- MgC₂ (P4₂/mnm), +3% biaxial strain in the (100) plane: HSE06 lattice constant c 5.090 Å, density 2.053 g/cm³, mean distance to the nearest neighbour 1.547 Å, shortest distance from C to its first shell of neighbours 1.244 Å, longest distance from C to its first shell of neighbours 1.244 Å, strain normal to the (100) plane -3.234 %; vs expt.: unstrained MgC2 (tetragonal, P42/mnm): a = 3.92, c = 5.02 Å, density = 2.07 g/cm³
- Nb₅Ba₂O₉ (P4/mmm), +2.25% biaxial strain in the (100) plane: r2SCAN lattice constant c 12.52 Å, density 6.625 g/cm³, mean distance to the nearest neighbour 2.173 Å, shortest distance from O to its first shell of neighbours 1.993 Å, longest distance from O to its first shell of neighbours 2.242 Å, strain normal to the (100) plane -1.008 %; vs expt.: unstrained Nb5Ba2O9 (P4/mmm): a = 4.171, c = 12.226 Å (diffraction)
- SrBi2O6 (P-31m), +3% uniaxial strain along [11-20]: r2SCAN lattice constant c 5.317 Å, density 6.842 g/cm³, mean distance to the nearest neighbour 2.165 Å, shortest distance from O to its first shell of neighbours 2.114 Å, longest distance from O to its first shell of neighbours 2.143 Å, mean transverse strain -1.138 %; vs expt.: unstrained SrBi2O6 (P-31m): a = 5.541, c = 5.34 Å (diffraction)
- Mg₅Hg₂S₄Se₃ (R3m), +3% biaxial strain in the (11-20) plane: HSE06 lattice constant c 72.94 Å, density 4.064 g/cm³, mean distance to the nearest neighbour 2.541 Å, shortest distance from S to its first shell of neighbours 2.487 Å, longest distance from S to its first shell of neighbours 2.602 Å, strain normal to the (11-20) plane -2.742 %
- reidite (ZrSiO₄), +1.5% biaxial strain in the (110) plane: HSE06 lattice constant c 10.65 Å, density 5.088 g/cm³, mean distance to the nearest neighbour 1.732 Å, shortest distance from O to its first shell of neighbours 1.650 Å, longest distance from O to its first shell of neighbours 1.658 Å, strain normal to the (110) plane -1.033 %; vs expt.: unstrained ZrSiO4 (I41/a): a = 4.776, c = 10.62 Å (diffraction); unstrained ZrSiO4 (reidite, scheelite type, I41/a): density = 5.16 g/cm³
- Y₄Ba₃O₉ (R3), +1% biaxial strain in the (10-10) plane: PBEsol lattice constant c 25.53 Å, density 5.605 g/cm³, mean distance to the nearest neighbour 2.301 Å, shortest distance from O to its first shell of neighbours 2.193 Å, longest distance from O to its first shell of neighbours 2.447 Å, strain normal to the (10-10) plane -0.765 %; vs expt.: unstrained Y4Ba3O9 (R3): a = 6.11, c = 25.187 Å (293 K, X-ray and neutron powder diffraction)
- HgPtF6 (R-3): PBEsol (remark: doubtful) lattice constant c 14.83 Å; vs expt.: a = 5.13, c = 14.81 Å (LiSbF6 type, powder)
- Nb₅Si₃ (I4/mcm), -1.5% uniaxial strain along [100]: r2SCAN lattice constant c 11.94 Å, density 7.130 g/cm³, mean distance to the nearest neighbour 2.554 Å, shortest distance from Si to its first shell of neighbours 2.383 Å, longest distance from Si to its first shell of neighbours 2.984 Å, mean transverse strain 0.352 %; vs expt.: unstrained Nb5Si3 (I4/mcm): density = 7.16 g/cm³; unstrained Nb5Si3 (α, Cr5B3 type (D8l), I4/mcm): a = 6.569, c = 11.88 Å
- AgNi₂Sc₃ (P4/mmm), +1.2% biaxial strain in the (100) plane: r2SCAN lattice constant c 10.14 Å, density 5.775 g/cm³, mean distance to the nearest neighbour 2.778 Å, shortest distance from Ag to its first shell of neighbours 2.993 Å, longest distance from Ag to its first shell of neighbours 3.493 Å, strain normal to the (100) plane -1.268 %
- β-MoGe2 (I4/mmm), +2.4% biaxial strain in the (100) plane: r2SCAN lattice constant c 8.388 Å, density 8.574 g/cm³, mean distance to the nearest neighbour 2.700 Å, shortest distance from Mo to its first shell of neighbours 2.717 Å, longest distance from Mo to its first shell of neighbours 2.849 Å, strain normal to the (100) plane -1.320 %; vs expt.: unstrained MoGe2 (β, I4/mmm): a = 3.313, c = 8.195 Å (X-ray diffraction); unstrained MoGe2 (β, MoSi2 type, I4/mmm): density = 8.91 g/cm³ (calculated from X-ray cell)
- ordered Sc₀.₂₅Al₀.₇₅N (R3m), -1.5% biaxial strain in the (11-20) plane: HSE06 lattice constant c 30.97 Å, density 3.391 g/cm³, mean distance to the nearest neighbour 1.892 Å, shortest distance from Sc to its first shell of neighbours 1.994 Å, longest distance from Sc to its first shell of neighbours 2.114 Å, strain normal to the (11-20) plane 0.999 %
- COSe (R3m), +3% biaxial strain in the (10-10) plane: HSE06+D3 lattice constant c 6.218 Å, density 2.207 g/cm³, mean distance to the nearest neighbour 1.340 Å, shortest distance from C to its first shell of neighbours 1.158 Å, longest distance from C to its first shell of neighbours 1.158 Å, strain normal to the (10-10) plane -1.484 %
- AlAu₂F₅ (Immm): PBEsol (remark: doubtful) lattice constant c 9.775 Å
- Al₅NiCo₂ (I4mm), -2.4% uniaxial strain along [100]: r2SCAN lattice constant c 12.85 Å, density 5.240 g/cm³, mean distance to the nearest neighbour 2.478 Å, shortest distance from Co to its first shell of neighbours 2.430 Å, longest distance from Co to its first shell of neighbours 3.268 Å, mean transverse strain 1.248 %
- LiPdSr₂As₂ (P6̄m2), +1% uniaxial strain along [010]: r2SCAN lattice constant c 8.622 Å, density 5.113 g/cm³, mean distance to the nearest neighbour 2.767 Å, shortest distance from As to its first shell of neighbours 2.511 Å, longest distance from As to its first shell of neighbours 2.527 Å, mean transverse strain -0.242 %
- Pd2Co3Pt2Ni (I-4m2), -1.5% biaxial strain in the (100) plane: r2SCAN lattice constant c 14.37 Å, density 13.27 g/cm³, mean distance to the nearest neighbour 2.590 Å, shortest distance from Ni to its first shell of neighbours 2.585 Å, longest distance from Ni to its first shell of neighbours 2.703 Å, strain normal to the (100) plane 2.210 %